Calculated properties

When PbTi3O7 (P21/m, monoclinic) (under uniaxial strain of +1.5% in the [010] direction) is calculated with r2SCAN, the theoretical band gap is 2.4 eV.
We ran BEEF-vdW on Tl2Ni3Se4 (Fmmm, orthorhombic) and found that its lowest optical phonon at the zone centre (negative if imaginary) is 25.21 cm⁻¹.
We ran PBEsol on Rh6SnPb (C2/m, monoclinic) (chemically ordered, C2/m) and found that its volume is 15 Å³/atom.
We ran PET-OMAD-S (machine-learned potential) on Si5S6 (C2/m, monoclinic) (under uniaxial strain of +1.6% in the [100] direction) and found that its volume is 17 Å³/atom.
When BaEr2NiO5 (Immm, orthorhombic) is calculated with PBEsol+DMFT, the largest lasting moment of a d shell in the paramagnet is 1.822 μB and the largest instantaneous moment of a d shell is 1.878 μB.
We ran r2SCAN on Sc5PBi4 (Immm, orthorhombic) and found that its density is 7.126 g/cm³, its mean distance to the nearest neighbour is 2.883 Å, its lattice constant a is 4.099 Å, its lattice constant b is 5.913 Å, its lattice constant c is 20.99 Å and its mean distance from the P site to its 6 nearest neighbours is 2.798 Å.
When Ga3Al4P6As (R3m, rhombohedral) ((0001) plane strained biaxially by +2.4%) is calculated with GW (G₀W₀@r2SCAN), the theoretical smallest direct gap is 2.329 eV.
We ran M06-SX on CrTe5 (Cmcm, orthorhombic) and found that its largest spin moment on one atom is 3.538 μB.
We ran r2SCANh on GaAlSb2 (P-4m2, tetragonal) (P-4m2-ordered, unlike-pair fraction 67%) (remark: doubtful: it includes the strain energy of another functional's geometry) and found that its energy relative to the P-4m2 order with 22% unlike pairs is 2.190 meV/atom.
When carbon dioxide (CO2) (Pbcn, orthorhombic) (at p = 4.5 GPa) is calculated with PBEsol+D3(BJ), the theoretical band gap is 6.7 eV.
When Sc3Hf2N4 (R-3m, rhombohedral) is calculated with HSE06, the density of states within about 0.2 eV of the Fermi level is 0.244 states/eV per atom.
When ZrCuSiP (P4/nmm, tetragonal) is calculated with HSE06, the density of states within about 0.2 eV of the Fermi level is 0.120 states/eV per atom.
We ran MACE-MPA-0 (machine-learned potential) on ScTa2Ga4 (I4/mmm, tetragonal) and found that its bulk modulus is 123 GPa.
When Mg2CoSn (P63/mmc, hexagonal) is calculated with PET-OMat-S (machine-learned potential), the bulk modulus is 72 GPa.
As measured, unstrained SiO2 (P42/mnm) has an optical gap of 8.75 eV (single crystal, 290 K, optical absorption threshold). We ran DD-r2SCANH on moganite (SiO2) (C2/c) (+3% uniaxial strain along [100]) and found that its theoretical smallest direct gap is 10.46 eV.
When UNCl (P4/nmm) (+3% uniaxial strain along [001]) is calculated with PBEsol (remark: doubtful), the density of states within about 0.2 eV of the Fermi level is 1.699 states/eV per atom and the spin polarisation near the Fermi level is 99.08 %.